Task: estimate the DFT (PBEsol) result for BiSrBS$_4$ (C2/m) (remark: doubtful).
Answer: electron effective mass 0.41 electron masses

Q: What does r2SCAN+D3(BJ) give for GeAsSe (Pnna) (uniaxial strain ε = +0.75% along [010])?
A: The volume is 25.8 Å³ per atom.
Measurements on unstrained GeAsSe (Pnna) find a volume of 24.94 Å³/atom (diffraction).

Q: What does PBEsol+DMFT give for CsCl-type AlTi?
A: The largest lasting moment of a d shell in the paramagnet is 0.298 μB, the largest instantaneous moment of a d shell is 1.663 μB and the mass enhancement of the quasiparticles is 1.260.

Q: What does HISS+SOC give for NaCl-type LaO (+3% biaxial (001) strain at constant perpendicular cell length)?
A: The density of states within about 0.2 eV of the Fermi level is 0.421 states/eV per atom and the mean Fermi velocity is 8.736 10⁵ m/s.

Q: What does DFT (PBEsol) give for B19 PtMo ((010) plane strained biaxially by -0.8%)?
A: The lowest optical phonon at the zone centre (negative if imaginary) is 98.02 cm⁻¹.

Task: estimate the rVV10 result for Sb$_4$Se$_3$ (R$\bar{3}$m) (under 1 GPa).
Answer: lattice constant a 4.206 Å, lattice constant c 39.67 Å, density 5.935 g/cm³, mean distance to the nearest neighbour 2.907 Å, shortest distance from Sb to its first shell of neighbours 2.867 Å and longest distance from Sb to its first shell of neighbours 3.049 Å

Task: estimate the MS2 result for AlRu$_2$YSi (I4mm).
Answer: density of states within about 0.2 eV of the Fermi level 0.343 states/eV per atom

Q: What does DFT (PBEsol) give for CoLi$_2$Sr$_2$O$_2$S$_2$ (I4/mmm) (uniaxial strain ε = -0.75% along [001])?
A: The magnetic moment is 0.21 μB per atom.

Q: What does r2SCAN meta-GGA give for Zn2Si2As3P (C2)?
A: The mean distance from P to its 4 nearest neighbours is 2.320 Å and the mean distance from As to its 4 nearest neighbours is 2.404 Å.

Task: estimate the HISS result for Cu$_4$NbIn (F$\bar{4}$3m).
Answer: density of states within about 0.2 eV of the Fermi level 0.193 states/eV per atom, spin polarisation near the Fermi level 89.22 % and largest spin moment on one atom 1.782 μB

Q: What does HISS+SOC give for Ti$_4$PAsBiSb (P2/m) (+3% biaxial (001) strain at constant perpendicular cell length)?
A: The density of states within about 0.2 eV of the Fermi level is 0.385 states/eV per atom, the energy relative to the unstrained cell is 26.12 meV/atom and the mean in-plane stress, positive in tension is 6.984 GPa.

Q: What does PET-MAD-S 1.6 (machine-learned potential) give for Zn$_2$AgZr$_3$ (P4/mmm)?
A: The lowest optical phonon at the zone centre (negative if imaginary) is 81.71 cm⁻¹.

Task: estimate the PET-OMAD-S+D3(BJ) (machine-learned potential) result for SrBi2O4 (C2/m) (-0.75% biaxial strain in the (100) plane).
Answer: lowest optical phonon at the zone centre (negative if imaginary) 42.83 cm⁻¹

Q: What does PET-OMat-S (machine-learned potential) give for HfNi6Sn (P4/mmm)?
A: The elastic constant C44 is 107.5 GPa, the Poisson's ratio (Hill average) is 0.293, the longitudinal speed of sound in a polycrystal is 5.290 km/s, the transverse speed of sound in a polycrystal is 2.860 km/s and the elastic Debye temperature is 405.4 K.

Q: What does WC give for GaPtZrLi (F$\bar{4}$3m) (remark: doubtful)?
A: The hole mass (harmonic mean over directions) is 0.735 m_e.

Q: What does mTASK give for RhScLiP (F$\bar{4}$3m)?
A: The calculated band gap is 1.15 eV.

Q: What does HSE06 hybrid DFT give for MgCd$_4$S$_4$Se (R3m)?
A: The lowest optical phonon at the zone centre (negative if imaginary) is 30.34 cm⁻¹.

Task: estimate the HSE06 hybrid DFT result for KInS (P21/m) (+3% biaxial strain in the (001) plane, other dimensions held).
Answer: calculated smallest direct gap 1.904 eV

Q: What does r2SCAN meta-GGA give for W$_2$Ti$_3$ (R$\bar{3}$m)?
A: The formation energy is 0.00 eV per atom.

Task: estimate the PET-OMat-S (machine-learned potential) result for Y6Pt3AlGa2 (C2).
Answer: shear modulus (Hill average) 22.23 GPa, Young's modulus (Hill average) 60.87 GPa, highest zone-centre vibration of the computed cell 284.7 cm⁻¹, Poisson's ratio (Hill average) 0.369, longitudinal speed of sound in a polycrystal 3.740 km/s and transverse speed of sound in a polycrystal 1.703 km/s

Task: estimate the BLYP+D3(BJ) result for Mg2CdHgZnS5 (Cm).
Answer: formation energy -1.24 eV per atom

Task: estimate the MS2 result for GaVF$_6$ (R$\bar{3}$) ((0001) plane strained biaxially by +0.75%).
Answer: largest spin moment on one atom 1.817 μB

Task: estimate the GAM result for BaHfN2 (P4/nmm).
Answer: formation energy -0.83 eV per atom

Q: What does MACE-MPA-0 (machine-learned potential) give for NiSi2 (Pnnm)?
A: The formation energy is -0.20 eV per atom.
As measured, NiSi2 (Fm-3m) has a formation enthalpy of -87 kJ/mol.